First-principles data

## GeF₂ (germanium(II) fluoride) (space group Pnma), biaxially strained by +0.75% in the (001) plane
revPBE+D3(BJ) results
remark: doubtful
harmonic average of the effective mass of holes over crystal directions: 5.804 m0

## YLiOSe (space group P3m1)
MACE-MPA-0 (machine-learned potential) results
minimum optical phonon frequency ω_min at the Γ point (imaginary modes negative): 74.12 cm-1

## Ga₄N₃P (space group P-43m)
optB88-vdW results
formation energy per atom: -0.36 eV per atom

## HT-lithium cobalt dioxide, under uniaxial strain of +3% in the [0001] direction
PBEsol results
lattice parameter a: 2.803 Å
unit-cell parameter c: 14.21 Å
density: 5.042 g/cm^3
mean NN distance: 1.960 Å
shortest bond length from O to its first coordination sphere: 1.910 Å
largest O–ligand distance in the first coordination shell: 2.110 Å
measured: unstrained LiCoO2 (layered rhombohedral, R-3m): density = 5.05 g/cm³; unstrained LiCoO2 (α-NaFeO2 type, R-3m): a = 2.819, c = 14.069 Å

## ordered Hf₀.₅Ti₀.₅GeO₄ (space group C2/m), biaxially strained by +2% in the (010) plane
GW (G₀W₀@PBE) results
theoretical VBM–CBM gap: 3.09 eV

## Sc₂Ge₂Te₅ (space group P-3m1), biaxially strained by +1% in the (11-20) plane
LDA results
remark: doubtful
electron effective mass: 0.45 m0

## antifluorite dimagnesium stannide
PET-MAD-S 1.6+D3(BJ) (machine-learned potential) results
cell volume per atom: 25.1 Å^3/atom
measured: volume = 25.73 Å³/atom (diffraction)

## V₂Ti₂HfN₅ (space group Immm), +3% shear deformation between [100] and [001]
PBEsol results
mean NN distance: 2.054 Å
shortest bond length from N to its first coordination sphere: 2.026 Å
largest N–ligand distance in the first coordination shell: 2.241 Å

## HfPtSe4 (space group C2/m)
PBE+D3(BJ) results
shortest bond length from Se to its first coordination sphere: 2.553 Å
largest Se–ligand distance in the first coordination shell: 2.670 Å

## Sb₂FeGaO₆ (space group R3)
r²SCAN results
highest spin magnetic moment among all atomic sites: 4.076 Bohr magnetons

## Sn₂GaCuO₆ (space group Pmm2)
LDA results
magnetization M: 0.00 μ_B/atom

## ordered W₀.₂₅Mo₀.₇₅Se₂ (space group Pmm2)
GFN1-xTB (tight binding) results
remark: doubtful: it relaxed to a cell whose proportions differ from the given one's by over 8%
cell volume per atom: 19.7 Å^3/atom

## FeZnLuO₄ (space group R3m)
PBEsol results
theoretical VBM–CBM gap: 0.00 eV

## TiGePTe2, sheet, +1% biaxial strain in its plane
PBEsol results
mean NN distance: 2.653 Å
vertical height h between the lowest and highest atoms: 6.782 Å
shortest bond length from Ge to its first coordination sphere: 2.700 Å
largest Ge–ligand distance in the first coordination shell: 2.805 Å

## Li2Mn3GaO8 (space group R-3m), at 4 GPa
r²SCAN results
volumetric change: -2.492 %

## NbVO₄ (space group Cmmm)
r²SCAN+rVV10 results
electronic density of states near the Fermi level (within about 0.2 eV): 0.403 states/eV per atom
electron spin polarization in an energy window around EF: 89.12 %
highest spin magnetic moment among all atomic sites: 1.697 Bohr magnetons